Calculated properties

Ag4TiTe4 in I-42m
functional: r2SCAN+rVV10
cell volume per atom: 28.8 Å^3/atom

Tl2CdF4 in P-3m1
functional: r2SCAN+rVV10
cell volume per atom: 18.4 Å^3/atom

Hf(SeO3)2 in P2_1/c
functional: DFT-PBE
cell volume per atom: 20.0 Å^3/atom

La2Mn2O5N in C2
functional: DFT (r2SCAN)
cell volume per atom: 11.6 Å^3/atom

NaZnBeF5 in C2/c
functional: DFT (r2SCAN)
cell volume per atom: 11.4 Å^3/atom

AgI in Cm
functional: HSEsol
cell volume per atom: 33.4 Å^3/atom
measured: AgI (P6mm): volume 34.45 Å³/atom (diffraction)

KGaI4 in P2_1/c
functional: HSEsol
cell volume per atom: 43.7 Å^3/atom
measured: volume 43.47 Å³/atom (diffraction)

LaReO2N2 in C2/c
functional: hybrid DFT (HSE06)
cell volume per atom: 14.5 Å^3/atom

rosiaite-type SrSb2O6
functional: hybrid DFT (HSE06)
cell volume per atom: 14.5 Å^3/atom
measured: volume 14.35 Å³/atom (294 K, diffraction)

As2SeS2 in Cmc2_1
functional: vdW-DF3-opt2
cell volume per atom: 25.1 Å^3/atom

Li3Mg2RuO6 in C2/m
functional: DFT (r2SCAN)
cell volume per atom: 9.1 Å^3/atom

BaBOF3 in P2_1/c
functional: DFT (r2SCAN)
cell volume per atom: 12.9 Å^3/atom
measured: volume 12.93 Å³/atom (296 K, diffraction)

Na9Fe3S8 in Cm
functional: DFT (r2SCAN)
cell volume per atom: 22.5 Å^3/atom

V2O(PO4) in Fddd
functional: DFT-PBE
cell volume per atom: 11.4 Å^3/atom

(ClO2)SbF6 in P2/c
functional: r2SCAN+rVV10
cell volume per atom: 13.9 Å^3/atom
measured: volume 14.86 Å³/atom (100 K, diffraction)

Na5VO4(SO4) in P-42m
functional: DFT (r2SCAN)
cell volume per atom: 15.2 Å^3/atom

CsKSn2 in C2/c
functional: DFT (r2SCAN)
cell volume per atom: 45.5 Å^3/atom

B6P2O11 in C2
functional: DFT-PBE
cell volume per atom: 21.6 Å^3/atom

As2TeSe2 in Cm
functional: DFT (r2SCAN)
cell volume per atom: 33.1 Å^3/atom

Na2CdO2 in Pbcn
functional: DFT-PBE
cell volume per atom: 15.3 Å^3/atom

1144-type CsSrFe4As4
functional: DFT (r2SCAN)
cell volume per atom: 22.1 Å^3/atom

FeO(OH) in Pm
functional: r2SCAN+U
cell volume per atom: 12.3 Å^3/atom
measured: FeO(OH) (Cmc21): volume 9.32 Å³/atom (diffraction)

K2HgSe2 in Ibam, spin-unpolarized
functional: r2SCAN+rVV10
cell volume per atom: 31.9 Å^3/atom

LaFeB4 in Cmmm, spin-unpolarized
functional: DFT (r2SCAN)
cell volume per atom: 10.7 Å^3/atom